First-principles data

Crystal  Space group  Case  lab value  Theory  Remark  Result
RbMg2AsSe  I-4m2, #119  -1.5% equibiaxial strain in (001)  -  PBE+D3(BJ)  -  elastic strain energy 3.337 meV/atom; mean biaxial stress (tension positive) -1.145 GPa
ZrGeO4  Cmmm  +1% uniaxial strain along [100]  -  PBE  -  computed lowest direct bandgap 1.414 eV
CsFeS2  Immm, #71  +3% equibiaxial strain in (001)  -  r²SCAN  -  magnetization M 0.00 μ_B/atom
HfSn3O8  P-4m2, #115  -  -  PBEsol  doubtful: it includes the strain energy of another functional's geometry  heat of formation -2.01 eV/atom
NiFe2IrO6  P-1  -  -  PBE+U  -  heat of formation -1.33 eV/atom
InAl5N3As3  P3m1, #156  at 4 GPa  -  PBE+D3(BJ)  -  near-Fermi-level density of states (DOS, window half-width ≈ 0.4 eV) 0.219 states/eV per atom
body-centered cubic Au  -  -  Au (Fm-3m): volume = 16.88 Å³/atom (293 K, diffraction)  PBEsol  -  volume per atom 17.1 Å³/atom
Nd2MnRhO6  P2_1/c, #14  -  -  PBE+U  -  a-axis length 5.518 Å; b-axis length 5.876 Å; c lattice constant 9.307 Å; lattice angle β of the conventional cell 124.9 degrees
SnCdO2  Cm  -  -  LDA  -  direction-averaged hole mass mh (harmonic mean) 1.995 mₑ
Zr2WVN4  Cm, #8  -  -  PBEsol  -  near-Fermi-level density of states (DOS, window half-width ≈ 0.2 eV) 0.401 states/eV per atom
CdZn2Se3  P3m1, #156  uniaxial strain ε = +1% along [11-20]  -  Stillinger-Weber (force field)  -  volume per atom 24.4 Å³/atom
TaSnS4  -  two-dimensional structure, using the TaSnSe4 cell parameters  -  PBEsol  -  near-Fermi-level density of states (DOS, window half-width ≈ 0.2 eV) 0.268 states/eV per atom
K6FeSi2O8  P-1, #2  -  -  r²SCAN  -  maximum local spin moment 3.610 μB
WTi3Si4  Pm  -0.5% uniaxial strain along [100]  -  PW91  -  computed VBM–CBM gap 0.00 eV
Sr3ZrMoO7  I4mm, #107  using the Sr3TiMoO7 cell parameters  -  PBE  -  average distance from each atom to its closest neighbor 2.127 Å; mean bond length between the Zr site and its 6 nearest neighbours 2.017 Å
HfZr2SiO8  Amm2, #38  -  -  PW91  -  conduction-band effective mass 0.79 mₑ
CdMn3Te4  P-3m1, #164  ferromagnetically ordered  -  r²SCAN  -  magnetization M 1.82 μ_B/atom
GeSe  -  two-dimensional structure, uniaxial strain of +1.5% parallel to the shortest primitive vector  -  r²SCAN  -  conduction band minimum below the vacuum level 3.39 eV
In4PAs2Sb  R3m  -1.5% biaxial strain in the (0001) plane  -  PET-OMat-S (machine-learned potential)  -  volume per atom 29.9 Å³/atom
HgBr  I4/mmm, #139  uniaxial strain ε = +0.8% along [100]  unstrained HgBr (I4/mmm): volume = 30.00 Å³/atom (diffraction)  MACE-MPA-0+D3(BJ) (machine-learned potential)  -  volume per atom 31.6 Å³/atom
CsVI3  P6_3/mmc, #194  nonmagnetic calculation  -  HSE03  -  computed VBM–CBM gap 0.00 eV
KLaZr2O6  Pmm2, #25  -  -  PBE0@PBE  -  computed VBM–CBM gap 5.94 eV
K2CuAs  Cmcm, #63  -  -  optB88-vdW  -  conduction-band effective mass 0.32 mₑ
Si  C2/m, #12  -  Si (Fd-3m): volume = 20.02 Å³/atom (diffraction)  r²SCAN  -  volume per atom 21.0 Å³/atom
TiTaRu2  P4/mmm  at 8 GPa  -  r²SCAN  -  near-Fermi-level density of states (DOS, window half-width ≈ 0.2 eV) 0.673 states/eV per atom; average Fermi velocity 3.286 10⁵ m/s
GaAlN2  P3m1, #156  -1.5% equibiaxial strain in (11-20)  -  LDA  -  volume per atom 10.5 Å³/atom
Hg3Bi2  P-3m1, #164  -  -  PET-OMAD-S (machine-learned potential)  doubtful: it relaxed to a cell whose proportions differ from the given one's by over 8%; without LO-TO splitting  ω_max(Γ) 93 1/cm
Sc2AlN3  I-4m2  -  -  r²SCAN  -  direction-averaged hole mass mh (harmonic mean) 4.656 mₑ
HfZrSe3Te  -  two-dimensional structure, biaxial strain ε∥ = +1%  -  PBEsol  -  work function φ 5.01 eV
Hf2Zr3Se10  C2/m, #12  uniaxial strain ε = +1.5% along [010]  -  PBE  -  a-axis length 12.54 Å; b-axis length 5.077 Å; c lattice constant 11.88 Å; mass density 7.023 g/cm^3; average distance from each atom to its closest neighbor 2.685 Å; minimum first-shell coordination distance d_min of Hf 2.661 Å
BaSnTi2O6  Amm2, #38  -  -  PBE  doubtful  direction-averaged hole mass mh (harmonic mean) 1.221 mₑ
GaIn3O6  Cm, #8  +2.4% equibiaxial strain in (001)  -  PBE  -  conduction-band effective mass 0.17 mₑ